Computed values

Calculations on GeO8Zr3 (No. 166) with rigid-ion Morse (force field) yield a bulk modulus of 293 GPa.
Calculations on AlO3Sc (No. 12) with MACE-MPA-0 (machine-learned potential) yield a V/N of 10.6 Å3/atom. In experiments on AlO3Sc (Pnma), the volume is 9.30 Å³/atom (diffraction).
Calculations on InAl4Sb5 (Cm) with r2SCAN meta-GGA yield a calculated density of 4.517 g/cm³, a mean nearest-neighbour distance of 2.688 Å, an a of 14.66 Å, a b of 4.421 Å, a lattice constant c of 10.83 Å and a β (conventional cell) of 119.4 deg.
Calculations on O9Pb3Ti2Zr (No. 123) with GGA-PBE yield a calculated min. direct gap of 1.631 eV.
Calculations on a 2D sheet of CdSe2Sn with GGA-PBE (remark: doubtful) yield an ionization potential of 5.22 eV.
With PET-MAD-S 1.6 (machine-learned potential), we obtain for C3Ti5W (No. 8) a formation enthalpy of -0.71 eV per atom.
With PET-OMat-S+D3(BJ) (machine-learned potential), we obtain for Cs2SnGeI6 (P4/mmm) (at 1.5 GPa) a V/N of 41.5 Å3/atom.
Calculations on CaHf2O6Sr (No. 123) (at 12 GPa) with SevenNet-l3i5 (machine-learned potential) yield a V/N of 13.2 Å3/atom.
With DFT-LDA, we obtain for ordered W0.25Mo0.75O2 (No. 187) (-1% uniaxial strain along [1-100]) an electron band mass of 0.64 m_e.
With GGA-PBEsol, we obtain for CdGa4O8Zn (No. 216) (-3.6% biaxial strain in the (110) plane) a calculated density of 6.563 g/cm³, a mean nearest-neighbour distance of 1.963 Å, a shortest Ga–neighbor distance in the first coordination shell of 1.948 Å, a first-shell Ga bond distance (max.) of 2.041 Å and an out-of-plane strain ε⊥ for the (110) orientation of 3.566 %.
Calculations on HfPtSe3Te (No. 156) (-1% biaxial strain in the (0001) plane) with PBE+D3(BJ) yield an a of 3.753 Å, a lattice constant c of 11.50 Å, a calculated density of 8.735 g/cm³, a mean nearest-neighbour distance of 2.624 Å, a shortest Te–neighbor distance in the first coordination shell of 2.622 Å and a first-shell Te bond distance (max.) of 2.622 Å.
With r2SCAN meta-GGA, we obtain for ScGaAl2N4 (P4/mmm) (remark: without LO-TO splitting) a highest-frequency Γ mode without LO–TO splitting of 794 1/cm.
With SevenNet-l3i5 (machine-learned potential), we obtain for NiCu2Al2 (R3m) (remark: without LO-TO splitting) a highest-frequency Γ mode without LO–TO splitting of 391 1/cm.
With Vashishta (force field), we obtain for zinc-blende InP (F-43m) (-2% uniaxial strain along [111]) an energy relative to the unstrained structure of 2.960 meV atom⁻¹ and a stress along the uniaxial loading direction (positive for tension) of -1.841 GPa.
Calculations on Al2GaP3 (No. 156) with DFT-LDA yield a formation enthalpy of -0.54 eV per atom.
With GGA-PBE, we obtain for monoclinic HfO2 (No. 14) a minimum distance from Hf to any other atom of 2.044 Å.
Calculations on Na3As (Fm-3m) (-1% uniaxial strain along [110]) with SevenNet-0+D3(BJ) (machine-learned potential) yield an energy relative to the unstrained structure of 0.136 meV atom⁻¹ and a stress along the uniaxial loading direction (positive for tension) of -0.200 GPa.
With PBE+D4, we obtain for a 2D sheet of GaTe (+6% biaxial strain in its plane) an ionization potential of 5.22 eV.
With GGA-PBEsol, we obtain for bct Sn (No. 139) a V/N of 26.1 Å3/atom. Experiment gives Sn (I4/mmm) a volume of 29.51 Å³/atom (diffraction).
With GGA-PBEsol, we obtain for CGe2Si4Sn (No. 156) (P3m1 order with 31% unlike pairs) a V/N of 19.7 Å3/atom.
Calculations on CdN2RbY (No. 16) (+1.2% biaxial strain in the (100) plane) with GGA-PBEsol yield an energy relative to the unstrained structure of 1.862 meV atom⁻¹ and an average in-plane stress (tensile positive) of 1.082 GPa.
Calculations on CdO3Zr (No. 161) (+1.5% uniaxial strain along [1-100]) with GGA-PBE yield a hole eff. mass (directional harmonic avg.) of 2.403 m_e.
Calculations on As4Mo3Ta (No. 187) (+1% uniaxial strain along [0001]) with MS2 yield a density of states within about 0.2 eV of the Fermi energy of 0.361 states/eV per atom.
Calculations on BiLiO2 (No. 99) with PBE+D3(BJ) yield a hole eff. mass (directional harmonic avg.) of 0.724 m_e.